Compound & Symmetry & Case & Method & Remark & Average volume per atom [Å3/atom] & measured \\
\hline
Hf1 Se3 Te3 Zr2 & P3m1, no. 156 & - & rev-vdW-DF2 & - & 27 & - \\
Ba4 Ge4 Mg1 Sr3 & Pm, no. 6 & (001) plane strained biaxially by +1.5% & HSE & - & 35 & - \\
V2GaS4 & Fd-3m & - & MACE-MPA-0 (machine-learned potential) & not the ground state & 18 & - \\
CaAgSb & Pnma & +0.5% biaxial strain in the (001) plane & PET-OMAD-S (machine-learned potential) & - & 24 & unstrained CaAgSb (Pnma): volume 24.75 Å³/atom (diffraction) \\